Calculated properties

Br in Fmmm, #69, pressure: 2 GPa; HSE06+D3(BJ); calculated lowest direct band-gap energy E_dir 0.757 eV
Cd2AsI in I-42d, #122; r2SCAN-L; calculated lowest direct band-gap energy E_dir 0.934 eV
TiGeO4 in I41/a; TASK; calculated lowest direct band-gap energy E_dir 3.417 eV
K2TlCl3 in Immm, #71, +0.5% isotropic strain within the (100) plane; LDA; calculated lowest direct band-gap energy E_dir 3.776 eV
YGaO2Se in P4mm, #99; DD-r2SCANH; calculated lowest direct band-gap energy E_dir 2.933 eV
Ga2AlBN4 in P-42m; MS2; calculated lowest direct band-gap energy E_dir 3.167 eV
HfPt3S8 in P-3m1, #164, +1.5% isotropic strain within the (0001) plane; HSE06+D3(BJ); calculated lowest direct band-gap energy E_dir 1.470 eV; energy difference ΔE with respect to the unstrained lattice 6.194 meV atom⁻¹; avg. in-plane stress (+ = tension) 3.623 GPa
K3Ag3P2 in R-3m, #166; LC-ωPBE+SOC; calculated lowest direct band-gap energy E_dir 5.636 eV
Mg3NSb in Pm-3m, #221, -1.6% isotropic strain within the (001) plane; HSE06; calculated lowest direct band-gap energy E_dir 1.405 eV [observed: Mg3NSb (Pm-3m): smallest direct gap 1.3 eV (film, 295 K, optical absorption onset)]
Mg2Si in Fm-3m, #225, pressure: 3 GPa; LDA (remark: doubtful: the gap is so narrow that the bands may be crossed or inverted); calculated lowest direct band-gap energy E_dir 2.123 eV [observed: Mg2Si (Fm-3m) at ambient pressure: smallest direct gap 2.17 eV (roughly, at 77 K, by reflectivity)]
Ge2Y2S5 in P-3m1, #164; LDA (VWN); calculated lowest direct band-gap energy E_dir 0.842 eV
CsK3Cl4 in Cmmm, #65, +1.5% isotropic strain within the (010) plane; M11; calculated lowest direct band-gap energy E_dir 10.50 eV
GeTe2 in Fdd2, #43; r2SCAN; calculated lowest direct band-gap energy E_dir 0.970 eV
Mg3ZnO4 in Pmmm, #47, pressure: 8 GPa; DD-r2SCANH; calculated lowest direct band-gap energy E_dir 7.395 eV
Na2GeMoN4 in I-4, #82, uniaxial [001] strain of +1.6%; M06; calculated lowest direct band-gap energy E_dir 3.937 eV
Ge2Sn4Se5Te in P3m1, #156, -1.5% isotropic strain within the (11-20) plane; N12; calculated lowest direct band-gap energy E_dir 0.258 eV